Calculated properties

Measurements on unstrained O3 Pb1 Sn1 (Fd-3m) find a band gap of 2.8 eV (powder, UV-vis diffuse reflectance). When monoclinic O3 Pb1 Sn1 (space group C2/m) ((001)-plane biaxial strain: +1.5%) is calculated with HSE (remark: doubtful: the k-points may have missed a band edge, or a crossing of bands), the calculated Eg is 3.06 eV.

When Rb3NbO4 (space group I-42m) (+4.5% biaxial strain in the (100) plane, other dimensions held) is calculated with AM05, the calculated Eg is 3.17 eV.

When Ga8Te3Se (space group Amm2) is calculated with r²SCAN, the calculated Eg is 0.00 eV.

We ran DD-RSH-CAM on ilmenite-type ZnGeO₃ (space group R3̄) (applied [0001]–[11̄00] shear of +2.25%) and found that its calculated Eg is 5.81 eV.

We ran vdW-DF3-opt1 on rhombohedral La2 Mg1 O6 Si1 (space group R3̄) ((0001)-plane biaxial strain: -2.4%) and found that its calculated Eg is 3.85 eV.

We ran evGW0@r2SCAN on Ag4Ge2S4TeSe (space group Cm) (-1% biaxial strain in the (001) plane) and found that its calculated Eg is 1.41 eV.

We ran r²SCAN on Pd7PbP2 (space group I4/mmm) (-2.4% biaxial strain in the (001) plane) and found that its calculated Eg is 0.00 eV.

When Sr2Ca2As2Se (space group I4/mmm) (at 1 GPa) is calculated with HSE, the calculated Eg is 1.13 eV.

We ran r2SCAN+D3(BJ) on orthorhombic Cl1 H1 (space group Pnma) and found that its calculated Eg is 6.49 eV.

We ran TM on orthorhombic C1 Ta1 (space group Cmcm) and found that its calculated Eg is 0.00 eV.

We ran LDA on TiNb3CN3 (space group P3m1) (-1.2% uniaxial strain along [11-20]) and found that its calculated Eg is 0.00 eV.

We ran HSE on tetragonal ordered Mg₀.₂Cd₀.₈O (space group I4/m) and found that its calculated Eg is 1.30 eV.

We ran HSE on cubic Cs2 I6 In1 Sb1 (space group Fm3̄m) and found that its calculated Eg is 0.18 eV.

When monoclinic Ge3 Nb2 Si3 Zr1 (space group C2) is calculated with HSE, the calculated Eg is 0.00 eV.

When trigonal Al1 B5 N6 (space group P3m1) ((101̄0)-plane biaxial strain: -1.2%) is calculated with GW (G₀W₀@PBE), the calculated Eg is 4.96 eV.

When Fe3MnNi12 (space group P4/mmm) is calculated with HISS, the calculated Eg is 0.00 eV.

We ran r²SCAN on UWN4 (space group P4/mmm) (+1.5% biaxial strain in the (001) plane) and found that its calculated Eg is 0.00 eV.

We ran LDA on CuSn3 (space group Pm-3m) and found that its calculated Eg is 0.00 eV.

When orthorhombic B2 Co3 Pt1 (space group Fmm2) (using the NiCo₃B₂ cell parameters) is calculated with r²SCAN, the calculated Eg is 0.00 eV.

When triclinic Ag1 Cu3 Pb2 Te6 (space group P1) (uniaxially strained by +3% along [001]) is calculated with HSE, the calculated Eg is 0.00 eV.

When tetragonal Ag1 Se8 Y5 (space group I4̄) is calculated with HSE, the calculated Eg is 2.34 eV.

We ran HISS on tetragonal Ni2 Pt5 (space group I4/mmm) (uniaxially strained by +0.5% along [110]) and found that its calculated Eg is 0.00 eV.

We ran HSE on tetragonal Al2 Co2 Cu3 (space group I4mm) and found that its calculated Eg is 0.00 eV.

We ran HSE on monoclinic Ga1 In3 O16 V4 (space group C2) and found that its calculated Eg is 3.12 eV.

When rhombohedral F6 Pd1 Sn1 (space group R3̄m) is calculated with r2SCANh, the calculated Eg is 2.03 eV.

In the lab, Ca1 Cu1 O2 (P4/mmm) at ambient pressure shows a band gap of 1.5 eV. We ran HSEsol on monoclinic Ca1 Cu1 O2 (space group P2₁/m) (P = 2 GPa) and found that its calculated Eg is 0.00 eV.

When orthorhombic Br1 P1 Pb1 Sr1 (space group Pmm2) is calculated with rMGGAC, the calculated Eg is 0.64 eV.

When rhombohedral C5 Hf2 Si2 W1 (space group R3m) is calculated with LDA, the calculated Eg is 0.00 eV.

When tetragonal CHN (space group I4mm) is calculated with HSE06+D3(BJ), the calculated Eg is 8.24 eV.

When orthorhombic I1 O1 Sc1 (space group Pmmn) is calculated with HSE12, the calculated Eg is 3.61 eV.

When rhombohedral F6 Hg1 Pt1 (space group R3̄) is calculated with GGA-PBEsol, the calculated Eg is 1.84 eV.

We ran r2SCAN50 on Cs2InCrBr6 (space group Fm-3m) (remark: not the ground state) and found that its calculated Eg is 3.73 eV.